{"compound": "HfVTaN3", "space_group": "P3m1", "method": "PET-OMat-S (machine-learned potential)", "volume per atom [Å³ per atom]": 10.5}
{"compound": "Ag₃CuCo₂Sn₂", "space_group": "Pm", "system": "same cell size and shape as Ag₃CuPd₂Sn₂", "method": "DFT (PBEsol)", "total magnetic moment per atom [μ_B/atom]": 0.22}
{"compound": "wurtzite silicon carbide", "system": "hexagonal wurtzite as starting point", "method": "DFT-LDA", "K0 [GPa]": 228, "experiment": "SiC (zinc-blende (B3, 3C), F-43m): bulk modulus 221 GPa (powder, 300 K, in situ synchrotron XRD)"}
{"compound": "ordered In₀.₅Al₁.₅O₃", "space_group": "R3", "system": "+1.5% biaxial strain parallel to (101̄0)", "method": "TPSS", "conduction-band effective mass [m_0]": 0.33}
{"compound": "ordered In₀.₅Ga₀.₅P₀.₅As₀.₅", "space_group": "R3m", "system": "-1.5% biaxial strain parallel to (0001)", "method": "DFT (PBE)", "remark": "doubtful: the gap is so narrow that the bands may be crossed or inverted", "calculated direct band gap [eV]": 0.126}
{"compound": "aluminium phosphate", "space_group": "I4̄", "system": "-1.5% biaxial strain parallel to (001)", "method": "DFT (PBEsol)", "min. optical phonon freq. at Γ (imag. as negative) [1/cm]": 125.3}
{"compound": "BiRuFe₂O₆", "space_group": "R3", "method": "revTPSS", "remark": "doubtful: the run may have ended in a false, metastable or unconverged electronic or spin state", "total magnetic moment per atom [μ_B/atom]": 0.09}
{"compound": "CdHg₂Te₃", "space_group": "C2", "method": "DFT (PBEsol)", "calculated band gap [eV]": 0.44}